rhombohedral ordered Hg0.25Zn0.75Se0.75Te0.25 [R3m] by mBEEF → volume 26 Å³/atom
tetragonal Sr2HgGe [P4/mmm], 67% unlike-species pairs, P4/mmm ordering by PET-OMAD-S (machine-learned potential) → volume 29 Å³/atom
rhombohedral CaSb2RuO6 [R3], [0001] axis strained uniaxially by -4.5% by DFT (PBEsol) → volume 14 Å³/atom
triclinic C6H12Se2 [P-1] by HSE06+D3 → volume 11 Å³/atom
orthorhombic CsAu2Br3 [Cmcm] by DFT-LDA → volume 30 Å³/atom
trigonal Hf2WS2Se4 [P3m1] by rev-vdW-DF2 → volume 23 Å³/atom
tetragonal Hf3Co4Ga [P4/mmm] by r2SCAN meta-GGA (remark: doubtful) → volume 15 Å³/atom
Ba2PdF6 [I4/mmm] by MACE-MPA-0 (machine-learned potential) (remark: doubtful: it relaxed to a cell whose proportions differ from the given one's by over 8%) → volume 17 Å³/atom; vs experimental value: Ba2PdF6 (Cmce): volume 18.02 Å³/atom (diffraction)
orthorhombic Ga4AlAsBi4 [Imm2] by PET-OMat-S (machine-learned potential) → volume 32 Å³/atom
trigonal GaAl5P5As [P3m1] by HSE06 hybrid DFT → volume 21 Å³/atom
LuZrNO2 [Imma] by DFT (PBEsol) → volume 13 Å³/atom
In2FeCo9N3 [P-3m1] by MS-B86bl → volume 11 Å³/atom
A15 Ta3Au, [110] axis strained uniaxially by -2.4% by CHGNet 0.3.0 (machine-learned potential) → volume 18 Å³/atom; vs experimental value: unstrained Ta3Au (Pm-3n): volume 17.78 Å³/atom (diffraction)
Cu4Al [P213] by PET-OMat-S (machine-learned potential) → volume 13 Å³/atom
monoclinic C4HN5 [P2_1/c] by r²SCAN+D3(BJ)-ATM → volume 12 Å³/atom; vs experimental value: volume 12.52 Å³/atom (110 K, diffraction)
trigonal ordered Ga2.5Al0.5NSb2 [P3m1] by DFT (PBEsol) → volume 23 Å³/atom